Simulation summary

Q: What does SCAN give for Hf<sub>3</sub>VCN<sub>3</sub> in Amm2 (constrained to the Ti<sub>3</sub>VCN<sub>3</sub> lattice)?
A: The electronic DOS in a window of about ±0.2 eV centered on the Fermi energy is 0.325 states/eV per atom.

Task: estimate the PBEsol+D3(BJ) result for CsCl-type LaHg in Pm-3m.
Answer: electronic DOS in a window of about ±0.2 eV centered on the Fermi energy 1.289 states/eV per atom and mean Fermi velocity ⟨v<sub>F</sub>⟩ 3.861 10⁵ m/s

Q: What does PBE give for a sheet of LaYTe6 (+3% biaxial strain in its plane) (remark: doubtful)?
A: The electronic DOS in a window of about ±0.2 eV centered on the Fermi energy is 0.308 states/eV per atom.

Q: What does LDA give for B1 indium nitride (-0.75% uniaxial strain parallel to [001]) (remark: doubtful: the result may owe much to the strain of another method's geometry)?
A: The electronic DOS in a window of about ±0.2 eV centered on the Fermi energy is 0.033 states/eV per atom.

Q: What does LDA give for Cd<sub>2</sub>SSe in P4/mmm (remark: doubtful)?
A: The electronic DOS in a window of about ±0.2 eV centered on the Fermi energy is 0.156 states/eV per atom.

Task: estimate the PBEsol result for RuNiGeSi in P2<sub>1</sub>/m (constrained to the CoNiGeSi lattice).
Answer: electronic DOS in a window of about ±0.2 eV centered on the Fermi energy 0.420 states/eV per atom

Q: What does PBE give for ZrNbCN in R3m (+3% uniaxial strain parallel to [11-20])?
A: The electronic DOS in a window of about ±0.2 eV centered on the Fermi energy is 0.337 states/eV per atom and the mean Fermi velocity ⟨v<sub>F</sub>⟩ is 6.610 10⁵ m/s.

Task: estimate the PBE result for HfTi<sub>2</sub>TaSi<sub>4</sub> in Pmmm.
Answer: electronic DOS in a window of about ±0.2 eV centered on the Fermi energy 0.588 states/eV per atom

Q: What does AM05 give for NbRuCo in Imma ((100) plane strained biaxially by +2%)?
A: The electronic DOS in a window of about ±0.2 eV centered on the Fermi energy is 1.421 states/eV per atom.

Task: estimate the PBE result for Lu<sub>2</sub>MoN<sub>2</sub>O<sub>2</sub> in P-6m2 (external pressure of 2.5 GPa).
Answer: electronic DOS in a window of about ±0.2 eV centered on the Fermi energy 0.229 states/eV per atom and maximum local spin moment 0.718 μ_B

Task: estimate the PBEsol result for CoNi in P4/mmm (ε<sub>biax</sub> = +1.5% in the (001) plane, all other strains zero).
Answer: electronic DOS in a window of about ±0.2 eV centered on the Fermi energy 1.221 states/eV per atom, spin polarization near the Fermi level -73.21 %, maximum local spin moment 1.669 μ_B and mean in-plane stress σ<sub>∥</sub> (positive = tensile) 7.143 GPa
When unstrained CoNi (alloy, Fm-3m) is measured, the ordered moment is 1.8 μB (for Co, neutron diffuse scattering).

Q: What does rev-vdW-DF2 give for TaSnPtS6 in P3m1?
A: The electronic DOS in a window of about ±0.2 eV centered on the Fermi energy is 0.237 states/eV per atom, the G<sub>VRH</sub> is 29.60 GPa, the polycrystalline Young's modulus (Hill) is 73.29 GPa, the C11 is 159.2 GPa, the C12 is 44.51 GPa and the C13 is 19.83 GPa.